| crystal | space group | case | functional | remark | mean atomic volume [A^3/atom] | measured |
|---|---|---|---|---|---|---|
| RbBr | Pm-3m | ε$_{biax}$ = -1% in the (001) plane | DFT (LDA) | - | 30.8 | unstrained RbBr (Fm-3m): volume 40.65 Å³/atom (diffraction) |
| Pt | - | - | GFN1-xTB (tight binding) | - | 17.3 | volume 15.09 Å³/atom (diffraction) |
| InBSeF4 | F-43m | - | DFT (PBE) | - | 14.5 | - |
| eta2-CuAl | - | +1.2% [001] uniaxial strain | DFT (LDA) | - | 13.3 | unstrained CuAl (C2/m): volume 14.03 Å³/atom (diffraction) |
| Sn$_{2}$Ag$_{3}$Li$_{3}$ | Pmm2 | - | DFT (PBEsol) | - | 17.4 | - |
| elpasolite (AlNaK$_{2}$F$_{6}$) | - | ε$_{biax}$ = +1% in the (110) plane | revPBE+D3(BJ) | - | 14.0 | unstrained AlNaK2F6 (Fm-3m): volume 13.36 Å³/atom (diffraction) |
| MnNbO4 | Cmmm | at 4 GPa | CHGNet 0.3.0 (machine-learned potential) | - | 11.5 | - |
| SnPbSSe | Amm2 | -1% [100] uniaxial strain | rev-vdW-DF2 | - | 26.4 | - |
| tetragonal TiBaO$_{3}$ | P4mm | ε$_{biax}$ = -0.5% in the (001) plane | PW91 | - | 13.2 | unstrained TiBaO3 (P4mm): volume 12.86 Å³/atom (diffraction) |
| Sn2HfTiO6 | Amm2 | - | MACE-MPA-0 (machine-learned potential) | - | 14.2 | - |
| Gd2MnCoPb2 | P-4m2 | - | DFT (r2SCAN) | - | 24.0 | - |
| monoclinic AlGaIn4P6 | Cm, No. 8 | uniaxially strained by +3% along [100] | DFT (PBE) | - | 24.9 | - |
| MoCrSr$_{2}$O$_{6}$ | Fm-3m | - | DFT (PBEsol) | - | 11.7 | - |
| Sn$_{2}$Ag$_{3}$Ni$_{3}$ | Amm2 | - | DFT (PBEsol) | - | 15.3 | - |
| ordered Ga$_{0.75}$Al$_{0.25}$As | P3m1 | +1.5% [0001] uniaxial strain | MACE-MPA-0+D3(BJ) (machine-learned potential) | - | 23.1 | - |
| Au2AsPO8 | C2 | - | MACE-MPA-0 (machine-learned potential) | doubtful: it relaxed to a cell whose proportions differ from the given one's by over 8% | 16.3 | - |